| crystal | symmetry | system | functional | remark | result | experimental value |
|---|---|---|---|---|---|---|
| Zr2GaN | P63/mmc | dilute B solute | r²SCAN | - | heat of solution of B on N's site -1.09 eV; heat of solution of B on N's site at saturation 0.21 eV; change of volume by one atom of B on N's site 6.9 Å³ | - |
| Sr2CaPd3O6 | #69 | - | GW (G₀W₀@r²SCAN) | - | computed band gap 2.85 eV | - |
| Tl3TaSe4 | I-43m | - | r²SCAN | - | density 7.26 g/cm³; energy above competing phases -61 meV/atom; cohesive energy 3.75 eV/atom | - |
| SrAgSF | P4/nmm | - | r²SCAN+rVV10 | - | net moment 0.00 μB/atom | - |
| Cu2MgSiTe3S | Cm | - | HSE06 | - | computed band gap 1.78 eV | - |
| SmNiIn | #189 | - | r²SCAN | 4f moments left out | net moment 0.00 μB/atom | - |
| Ca8Mn8HfSi7O32 | #8 | - | HSE06 | - | energy of formation -2.81 eV/atom | - |
| AgCd2InS4 | #8 | - | r²SCAN+rVV10 | - | volume 24.6 Å³/atom | - |
| CsNd2Ag3Te5(130) | #63 | - | r²SCAN+rVV10 | - | surface energy 0.41 J/m2 | - |
| TmRu3B2 | #191 | - | r²SCAN | - | volume 12.9 Å³/atom | volume 12.97 Å³/atom (diffraction) |
| Sr2YTaO6 | #87 | - | HSE06 | - | computed least direct gap 5.51 eV; computed band gap with spin-orbit coupling 5.39 eV | Sr2YTaO6 (P21/c): optical gap 4.7 eV (at room temperature, from the onset of optical absorption) |
| CaZnO2 | P4/mmm | - | r²SCAN | - | net moment 0.00 μB/atom | - |